Calculated properties

We ran PET-OMat-S (machine-learned potential) on trigonal Zr2Ru3Sn [P-3m1] and found that its mean atomic volume is 17 Å³ per atom.
We ran r²SCAN on BaSr2ZrSn2O9 [P3m1] and found that its density ρ is 6.255 g/cm^3, its average nearest-neighbor distance is 2.206 Å, its cell length a is 5.815 Å, its cell length c is 7.119 Å and its mean distance d_avg of the 6 nearest atoms from the Zr site is 2.074 Å.
When TiAu3 [Pm-3m] is calculated with LDA, the ΔEf is -0.1 eV atom⁻¹.
When monoclinic SO3 [P21/c] is calculated with PBE0-1/3, the calculated E_gap is 9.2 eV.
We ran r²SCAN on Pb2IrRhN2 [Pmmm] and found that its mean density of states in a window of roughly ±0.2 eV centred on EF is 0.342 states/eV per atom.
We ran HSE on cubic Ca3GaO [Pm-3m] (biaxial ε∥ = -1.6%, (001) plane) and found that its mean density of states in a window of roughly ±0.2 eV centred on EF is 0.495 states/eV per atom.
We ran rVV10 on orthorhombic ordered CdSnS1.5Te0.5 [Amm2] and found that its mean density of states in a window of roughly ±0.2 eV centred on EF is 0.229 states/eV per atom.
When orthorhombic NiSc [Cmcm] is calculated with BEEF-vdW, the mean density of states in a window of roughly ±0.2 eV centred on EF is 0.782 states/eV per atom and the average vF is 3.278 10⁵ m/s.
We ran PET-MAD-S 1.6 (machine-learned potential) on monoclinic Tl4AgBr3I2 [C2/m] (remark: without LO-TO splitting) and found that its highest Γ-point phonon frequency is 104 1/cm.
When tetragonal AgO [P42/mmc] is calculated with rSCAN, the calculated E_gap is 0.0 eV. When AgO (P21/c) is measured, the band gap is 1.1 eV (upper end of a quoted experimental range).
When cubic Ba2ZnSeO6 [Fm-3m] is calculated with HSE, the cell length a is 7.959 Å, the density ρ is 6.786 g/cm^3, the average nearest-neighbor distance is 2.052 Å and the average distance from Ba to its 12 nearest neighbors is 2.819 Å.
We ran PET-OMAD-S (machine-learned potential) on hexagonal CuAgBi [P63mc] (remark: doubtful: it relaxed to a cell whose proportions differ from the given one's by over 8%) and found that its ΔEf is 0.2 eV atom⁻¹.
We ran HSE06+BSE on zinc-blende AlP ((110)-plane biaxial strain: +1%, cell clamped out of plane) and found that its RI at 589 nm (incl. excitons) is 3.130. When unstrained AlP (F-43m) is measured, the refractive index is 3.027.
When rhombohedral BaSrPdZn [R3m] (in the unit cell of BaSrPdAl) is calculated with HSE (remark: doubtful), the average vF is 4.322 10⁵ m/s.
We ran GGA-PBEsol on trigonal YScN2 [P3m1] and found that its second-order elastic constant C44 is 141.5 GPa, its polycrystalline Poisson's ratio ν (Hill average) is 0.203, its polycrystalline longitudinal elastic wave velocity vl is 8.397 km/s, its aggregate shear-wave velocity VS is 5.123 km/s and its θD from the mean sound velocity is 721.8 K.
We ran SevenNet-l3i5 (machine-learned potential) on W3Nb [Ama2] (remark: without LO-TO splitting) and found that its highest Γ-point phonon frequency is 232 1/cm.
When Sc6SiGe2Se3 [C2/m] is calculated with HSE, the calculated E_gap is 0.0 eV.
When orthorhombic ordered AlP0.8As0.2 [Imm2] (under an applied pressure of 2 GPa) is calculated with DD-r2SCANH, the calculated E_gap is 2.3 eV.
When triclinic Pt2Te2Cl3F [P1] is calculated with r2SCAN+rVV10, the bulk modulus K is 26 GPa.
When cubic GaSb (biaxial ε∥ = +3%, (110) plane) is calculated with GGA-PBEsol, the mean atomic volume is 30 Å³ per atom.
We ran LDA on rhombohedral ordered Sn0.3Si0.7 [R3m] and found that its mean density of states in a window of roughly ±0.2 eV centred on EF is 0.075 states/eV per atom.
When delta-WC (+2.25% shear, axes [0001] and [11-20]) is calculated with r²SCAN, the mean density of states in a window of roughly ±0.2 eV centred on EF is 0.133 states/eV per atom, the strain-induced change in total energy is 5.205 meV atom⁻¹ and the shear stress τ is 7.101 GPa.
When triclinic Mg4Hg2Te3S3 [P1] is calculated with GGA-PBEsol (remark: without LO-TO splitting), the highest Γ-point phonon frequency is 350 1/cm.
When trigonal RbCdInBr6 [P312] is calculated with GGA-PBEsol, the minimum optical phonon frequency ω_min at the Γ point (imaginary modes negative) is 32.35 1/cm, the mean electronic dielectric constant ε∞ is 3.302, the long-wavelength refractive index n∞ averaged over polarisation directions is 1.817 and the birefringence Δn (ne − no) is -0.175.
We ran PBEsol on HSE06 bands+SOC on KSnP [R3m] and found that its 300 K electron mobility averaged over x, y and z is 154.4 cm²/(V s), its 300 K electron mobility parallel to the basal plane is 186.6 cm²/(V s), its electron mobility along the c axis at room temperature is 89.99 cm²/(V s), its hole mobility μh at room temperature (averaged over directions) is 36.94 cm²/(V s), its mobility of holes parallel to the basal plane at room temperature is 7.661 cm²/(V s) and its hole mobility parallel to c at room temperature is 95.50 cm²/(V s).
We ran HSE on monoclinic LuYO4 [Cm] and found that its calculated minimum vertical band gap is 5.972 eV.
We ran HSE on In4GaN3As2 [R3m] and found that its mean atomic volume is 19 Å³ per atom.
When triclinic Au2CdGeSe2S2 [P1] is calculated with HLE17, the calculated minimum vertical band gap is 2.179 eV.
When monoclinic MgIn2GeN4 [Pm] is calculated with LDA, the calculated minimum vertical band gap is 0.335 eV.
When RhCu [R-3m] is calculated with MACE-MPA-0 (machine-learned potential), the mean atomic volume is 13 Å³ per atom.
We ran optB88-vdW on trigonal MgZn2O3 [P3m1] and found that its mean atomic volume is 12 Å³ per atom.
We ran r2SCAN+SOC on tetragonal ordered In0.5Ga0.5As0.5Sb0.5 [P4mm] ((001)-plane biaxial strain: +1.5%, cell clamped out of plane) and found that its mean density of states in a window of roughly ±0.2 eV centred on EF is 0.347 states/eV per atom, its average vF is 8.201 10⁵ m/s, its strain-induced change in total energy is 4.097 meV atom⁻¹ and its average in-plane stress (tensile positive) is 1.662 GPa.